Calculated properties

- C16H8Cl3Cu2N4S4Se4 (P-1): r2SCAN+rVV10 volume 14 Å³/atom [experiment: volume 14.61 Å³/atom (293 K, diffraction)]